{"formula": "Sc2SeO", "sg": "R-3m", "xc": "SOGGA", "remark": "without LO-TO splitting", "top optical phonon [cm⁻¹]": 396}
{"formula": "Mg3MnO4", "sg": "Pm-3m", "xc": "PBEsol+SOC", "largest spin moment on one atom [μB]": 4.249, "largest orbital moment on one atom, in size [μB]": 0.002}
{"formula": "orthorhombic Mo3CuAl2", "sg": "Amm2, #38", "xc": "DFT-PBEsol", "remark": "without LO-TO splitting", "top optical phonon [cm⁻¹]": 387}
{"formula": "15R-carborundum", "sg": "R3m, #160", "xc": "DFT-PBEsol", "volume [Å³ per atom]": 10.3, "experiment": "SiC (P3m1): volume 10.33 Å³/atom (diffraction)"}
{"formula": "tetragonal CsRbHg2Bi2", "sg": "P4mm, #99", "xc": "DFT-HSE06", "density of states within about 0.2 eV of the Fermi level [states/eV per atom]": 0.216}
{"formula": "tetragonal ScSnTe", "sg": "P4/nmm, #129", "case": "at 4 GPa", "xc": "DFT-r2SCAN", "density of states within about 0.2 eV of the Fermi level [states/eV per atom]": 0.443}
{"formula": "MgCdZnTe3", "sg": "Imm2", "xc": "r2SCAN+SOC", "volume [Å³ per atom]": 32.5}
{"formula": "tetragonal Cs2RbTlCl4", "sg": "I4/mmm, #139", "case": "+2% uniaxial strain along [001], other dimensions held", "xc": "DFT-HSE06", "lowest optical phonon at the zone centre (negative if imaginary) [cm⁻¹]": -50.02}
{"formula": "orthorhombic Sr2HfS4", "sg": "Pbam, #55", "case": "-1% uniaxial strain along [010]", "xc": "DFT-HSE06", "computed band gap [eV]": 2.39}
{"formula": "monoclinic La3H2FCl6", "sg": "Cm, #8", "xc": "vdW-DF2", "energy of mixing from LaHCl2 and LaFCl2 in the R3m structure [meV/atom]": 1.039}
{"formula": "monoclinic Ag2TlInI4", "sg": "P2/m, #10", "case": "on the lattice of Na2TlInI4", "xc": "r2SCAN+rVV10", "computed smallest direct gap [eV]": 2.193}
{"formula": "cubic Ca3SbBr3", "sg": "Pm-3m, #221", "xc": "WC", "mean electron mass [electron masses]": 0.37}